Simulation summary

Within r²SCAN, a freestanding sheet of NbReS4 is found to have an E_vac − E_VBM of 5.96 eV.

Within WC, AgGeF6 (P-1) is found to have a B_0 of 45 GPa.

Measurements on unstrained SiO2 (P63/mmc) find a volume of 15.23 Å³/atom (diffraction). beta-tridymite silicon(IV) oxide (P63/mmc) (-1% equibiaxial strain in (11-20)) was studied in PBE+D3(BJ), where its volume equals 17.1 Å^3/atom.

Within PBE+U, LiMnAlF6 (P321) is found to have a heat of formation of -3.45 eV atom⁻¹.

zinc-blende SiGe was studied in GGA-PBEsol, where its polycrystalline P-wave velocity equals 6.329 km/s, its polycrystalline shear wave velocity equals 3.822 km/s and its Debye temperature (elastic) equals 454.2 K.

WO3 (P4/nmm) (-1% biaxial strain in the (001) plane) was studied in GGA-PBEsol (remark: without LO-TO splitting), where its highest Γ-point phonon frequency equals 1071 cm⁻¹.

Within PET-OMAD-S (machine-learned potential), Ba2TiSnO6 (P4/mmm) (-3% equibiaxial strain in (001)) is found to have a strain energy per atom of 26.25 meV per atom and a half-trace of the in-plane stress tensor (compression negative) of -11.24 GPa.

Mg4AuBi2Sb3 (Pm) was studied in GGA-PBE, where its lattice parameter a equals 7.430 angstrom, its unit-cell edge length b equals 4.770 angstrom, its unit-cell edge length c equals 8.742 angstrom, its mass per unit volume equals 5.788 g/cm3, its mean nearest-neighbor separation equals 2.828 angstrom and its β angle of the conventional unit cell equals 93.91 degrees.

Experimentally, HgTe (zinc blende, F-43m) has a highest zone-centre phonon of 116 cm⁻¹ (film, 1.5 K, resonant Raman scattering). zinc-blende mercury(II) telluride was studied in LDA (remark: without LO-TO splitting), where its highest Γ-point phonon frequency equals 116 cm⁻¹.

Within GGA-PBE, Li2InN (Cmcm) is found to have a density of states N(E) averaged over approximately E_F ± 0.2 eV of 0.246 states/eV per atom.

Au7Pd3Sn2Bi3 (P3m1) was studied in PET-OMAD-S (machine-learned potential), where its volume equals 21.2 Å^3/atom.

When ZnS (phase not stated) is measured, the formation enthalpy is -205.98 kJ/mol (298.15 K). Within PBE+D3(BJ), wurtzite ZnS (P63mc) (started as wurtzite) (remark: doubtful: it includes the strain energy of another functional's geometry) is found to have a heat of formation of -0.87 eV atom⁻¹.

Experimentally, unstrained Ta2O5 (phase not stated) has a band gap of 4.0 eV (approximate). tantalum(V) oxide (Cmmm) (-1.5% uniaxial strain parallel to [001]) was studied in LDA, where its computed energy gap equals 2.08 eV.

Sr3Nb2SnO9 (P4/mmm) was studied in GGA-PBEsol, where its mass per unit volume equals 5.991 g/cm3, its mean nearest-neighbor separation equals 2.178 angstrom, its lattice parameter a equals 4.027 angstrom, its unit-cell edge length c equals 12.16 angstrom and its average distance from the Nb site to its 6 nearest neighbors equals 2.015 angstrom.

Within LDA, MnFe3Ge8 (C222) (-1% uniaxial strain parallel to [010]) is found to have a density of states N(E) averaged over approximately E_F ± 0.4 eV of 0.601 states/eV per atom, a spin polarisation in the vicinity of the Fermi level of -21.63 %, a maximum spin magnetic moment on a single atom of 1.125 μB, a strain energy per atom of 1.114 meV per atom and a tension-positive uniaxial stress of -2.605 GPa.

As measured, CaO (Fm-3m) has a band gap of 6.9 eV (rocksalt). Within HSE06, rock-salt CaO (Fm-3m) is found to have a computed energy gap of 5.32 eV.

Within GGA-PBE, PbSnSe2 (Pmm2) is found to have a minimum optical phonon frequency ω_min at the Γ point (imaginary modes negative) of -44.51 cm⁻¹.

As measured, unstrained CuO (C2/c) has a volume of 10.13 Å³/atom (diffraction). Within PET-MAD-S 1.6 (machine-learned potential), copper monoxide (P42/mmc) (-0.8% equibiaxial strain in (001)) is found to have a volume of 10.6 Å^3/atom.

Fe9Ga2Si (I4/mmm) was studied in PET-OMat-S (machine-learned potential) (remark: without LO-TO splitting), where its highest Γ-point phonon frequency equals 339 cm⁻¹.

In experiments on unstrained BaZrO3 (Pm-3m), the volume is 14.73 Å³/atom (diffraction). Within GGA-PBEsol, cubic BaZrO3 (Pm-3m) (+2.4% uniaxial strain along [001]) is found to have a volume of 14.9 Å^3/atom.

WMoS3Te (P3m1) (biaxially strained by +3% in the (0001) plane, cell otherwise fixed) was studied in PET-OMAD-S+D3(BJ) (machine-learned potential), where its strain energy per atom equals 26.74 meV per atom and its half-trace of the in-plane stress tensor (compression negative) equals 7.462 GPa.

Within GGA-PBE, Ni2H (R-3m) (-0.5% uniaxial strain along [0001]) is found to have a lattice parameter a of 2.566 angstrom, a unit-cell edge length c of 12.50 angstrom, a mass per unit volume of 8.276 g/cm3, a mean nearest-neighbor separation of 1.830 angstrom, a min. H–1NN distance of 1.830 angstrom and a maximum first-shell bond length around hydrogen of 1.830 angstrom.

Within r2SCAN+D3(BJ), Zn3Cu2O4Cl2 (I4/mmm) is found to have a mass per unit volume of 5.828 g/cm3, a mean nearest-neighbor separation of 2.117 angstrom, a lattice parameter a of 3.806 angstrom, a unit-cell edge length c of 18.02 angstrom and an average first-shell bond length around the Zn site of 2.348 angstrom.

WMoCo5Ir (Amm2) was studied in PET-OMat-S (machine-learned potential), where its B_0 equals 255 GPa.

Measurements on P2O3 (P21/m) find a density of 2.13 g/cm³ (298 K). Within GGA-PBEsol, phosphorus(III) oxide (Pccn) is found to have a mass per unit volume of 2.431 g/cm3, a mean nearest-neighbor separation of 1.647 angstrom, a unit-cell edge length c of 5.006 angstrom and an average distance from the P site to its 3 nearest neighbors of 1.659 angstrom.

Within GGA-PBE, Sr2SnZrS2O4 (I4/m) (remark: doubtful: it includes the strain energy of another functional's geometry) is found to have a heat of formation of -2.10 eV atom⁻¹.

Experimentally, SiC (phase not stated) at ambient pressure has an electron mass of 0.6 m_e (mean value). Within PBE+D3, SiC (P3m1) (at 1.5 GPa) is found to have an average electron effective mass of 0.36 m_e.

Within GFN1-xTB (tight binding), Ga3P2As (P-4m2) (+0.75% uniaxial strain along [100]) is found to have a volume of 23.1 Å^3/atom.

Within r²SCAN, BAlSb2 (R3m) (-1% equibiaxial strain in (0001)) is found to have a density of states N(E) averaged over approximately E_F ± 0.2 eV of 0.028 states/eV per atom, a strain energy per atom of 2.161 meV per atom and a half-trace of the in-plane stress tensor (compression negative) of -1.484 GPa.

FePt2Ni4 (R-3m) (-1.6% equibiaxial strain in (0001)) was studied in GGA-PBE, where its lattice parameter a equals 2.611 angstrom, its unit-cell edge length c equals 44.44 angstrom, its mass per unit volume equals 12.93 g/cm3, its mean nearest-neighbor separation equals 2.533 angstrom, its min. Pt–1NN distance equals 2.611 angstrom and its maximum first-shell bond length around platinum equals 2.697 angstrom.

When Mg2Si (Fm-3m) is measured, the formation enthalpy is -63.59 kJ/mol (cubic). Within SevenNet-0 (machine-learned potential), antifluorite dimagnesium silicide is found to have a heat of formation of -0.11 eV atom⁻¹.

Measurements on Li2O (Fm-3m) find a volume of 8.22 Å³/atom (diffraction). Li2O (Pn-3m) was studied in GGA-PBE, where its volume equals 12.5 Å^3/atom.